Ga4HCl6 (Pmn21): theory against experiment

Volume
- calculated, r²SCAN+rVV10: 23.63 Å³/atom
- lab: 24.18 Å³/atom (150 K, diffraction)